Simulation summary

ScSbIn<sub>2</sub>O<sub>6</sub> (R3); r²SCAN; cell length a: 5.625 angstrom; c-axis lattice parameter: 28.70 angstrom; ρ: 6.239 g/cm^3; average nearest-neighbor distance ⟨d<sub>NN</sub>⟩: 2.135 angstrom
NiGe (C2/m), (001) in-plane biaxial strain of +0.5%; r²SCAN; cell length a: 11.74 angstrom; b lattice parameter: 3.802 angstrom; c-axis lattice parameter: 4.878 angstrom; ρ: 8.175 g/cm^3; average nearest-neighbor distance ⟨d<sub>NN</sub>⟩: 2.409 angstrom; shortest Ge–neighbor distance in the first coordination shell: 2.381 angstrom
C6H2F4O2 (P21/c), at 3 GPa; HSE06+D3; cell length a: 6.268 angstrom; b lattice parameter: 4.451 angstrom; c-axis lattice parameter: 9.741 angstrom; ρ: 2.317 g/cm^3; average nearest-neighbor distance ⟨d<sub>NN</sub>⟩: 1.239 angstrom; shortest C–neighbor distance in the first coordination shell: 1.337 angstrom
Ta<sub>3</sub>ZnN (Cmcm); r²SCAN; cell length a: 3.165 angstrom; b lattice parameter: 10.76 angstrom; c-axis lattice parameter: 8.308 angstrom; ρ: 14.61 g/cm^3; average nearest-neighbor distance ⟨d<sub>NN</sub>⟩: 2.259 angstrom
CmS2 (P21/m), -0.8% uniaxial strain along [001]; GGA-PBEsol; cell length a: 3.871 angstrom; b lattice parameter: 3.846 angstrom; c-axis lattice parameter: 7.842 angstrom; ρ: 8.851 g/cm^3; average nearest-neighbor distance ⟨d<sub>NN</sub>⟩: 2.789 angstrom; shortest Cm nearest-neighbour distance: 2.819 angstrom
La<sub>2</sub>Y<sub>3</sub>LuO<sub>9</sub> (P3m1); r²SCAN; cell length a: 3.741 angstrom; c-axis lattice parameter: 17.77 angstrom; ρ: 6.656 g/cm^3; average nearest-neighbor distance ⟨d<sub>NN</sub>⟩: 2.316 angstrom; shortest O–neighbor distance in the first coordination shell: 2.217 angstrom; longest O–X distance (X = first-shell neighbor): 3.177 angstrom
ZrSe<sub>3</sub> (P2<sub>1</sub>/m), (001) in-plane biaxial strain of +1%; r²SCAN+D3(BJ); cell length a: 5.480 angstrom; b lattice parameter: 3.797 angstrom; c-axis lattice parameter: 9.426 angstrom; ρ: 5.606 g/cm^3; average nearest-neighbor distance ⟨d<sub>NN</sub>⟩: 2.541 angstrom; shortest Zr–neighbor distance in the first coordination shell: 2.737 angstrom [measured: ZrSe3 (P21/m): a = 5.411, b = 3.749, c = 9.44 Å (on the paper's own axes)]
C<sub>6</sub>H<sub>10</sub>O<sub>6</sub> (C2), at 2 gigapascals; HSE06+D3; cell length a: 14.61 angstrom; b lattice parameter: 4.032 angstrom; c-axis lattice parameter: 6.712 angstrom; ρ: 1.682 g/cm^3; average nearest-neighbor distance ⟨d<sub>NN</sub>⟩: 1.130 angstrom; shortest H–neighbor distance in the first coordination shell: 1.016 angstrom
Sc<sub>4</sub>AsSe<sub>3</sub> (I4/mmm); r²SCAN; cell length a: 5.458 angstrom; c-axis lattice parameter: 10.97 angstrom; ρ: 4.995 g/cm^3; average nearest-neighbor distance ⟨d<sub>NN</sub>⟩: 2.691 angstrom
Pt<sub>5</sub>PdCo<sub>6</sub> (Immm), (001) in-plane biaxial strain of +2.4%; GGA-PBEsol; cell length a: 3.842 angstrom; b lattice parameter: 7.509 angstrom; c-axis lattice parameter: 10.96 angstrom; ρ: 15.07 g/cm^3; average nearest-neighbor distance ⟨d<sub>NN</sub>⟩: 2.615 angstrom; shortest Pd–neighbor distance in the first coordination shell: 2.624 angstrom
TiVO<sub>4</sub> (I-4m2), (001) in-plane biaxial strain of -1.5%; r²SCAN; cell length a: 3.697 angstrom; c-axis lattice parameter: 9.699 angstrom; ρ: 4.079 g/cm^3; average nearest-neighbor distance ⟨d<sub>NN</sub>⟩: 1.899 angstrom; shortest Ti–neighbor distance in the first coordination shell: 1.906 angstrom; longest Ti–X distance (X = first-shell neighbor): 2.024 angstrom
Mn<sub>2</sub>Ga<sub>3</sub> (P4/m), treated as non-magnetic; GGA-PBEsol; cell length a: 6.364 angstrom; c-axis lattice parameter: 3.179 angstrom; ρ: 8.228 g/cm^3; average nearest-neighbor distance ⟨d<sub>NN</sub>⟩: 2.471 angstrom
In<sub>2</sub>SnI<sub>4</sub> (C2/m); GGA-PBEsol; cell length a: 16.84 angstrom; b lattice parameter: 4.490 angstrom; c-axis lattice parameter: 9.060 angstrom; ρ: 4.742 g/cm^3; average nearest-neighbor distance ⟨d<sub>NN</sub>⟩: 3.188 angstrom; cell angle beta (conventional cell): 119.0 °
PbCd<sub>4</sub>Se<sub>2</sub>Te<sub>3</sub> (I-4m2); r²SCAN; cell length a: 4.567 angstrom; c-axis lattice parameter: 33.36 angstrom; ρ: 5.716 g/cm^3; average nearest-neighbor distance ⟨d<sub>NN</sub>⟩: 2.779 angstrom
BaLa<sub>2</sub>O<sub>2</sub> (I4/mmm), (110) in-plane biaxial strain of +1%; r²SCAN; cell length a: 4.199 angstrom; c-axis lattice parameter: 20.03 angstrom; ρ: 4.206 g/cm^3; average nearest-neighbor distance ⟨d<sub>NN</sub>⟩: 2.751 angstrom; shortest Ba–neighbor distance in the first coordination shell: 4.199 angstrom; longest Ba–X distance (X = first-shell neighbor): 4.199 angstrom
ZrTiTe4 (P2/m), -1% uniaxial strain along [001]; r²SCAN+D3(BJ); cell length a: 6.611 angstrom; b lattice parameter: 3.896 angstrom; c-axis lattice parameter: 6.670 angstrom; ρ: 6.278 g/cm^3; average nearest-neighbor distance ⟨d<sub>NN</sub>⟩: 2.802 angstrom; shortest Ti–neighbor distance in the first coordination shell: 2.788 angstrom [measured: ZrTiTe4 (P2/m): c = 6.55 Å (X-ray diffraction, on the paper's own axes)]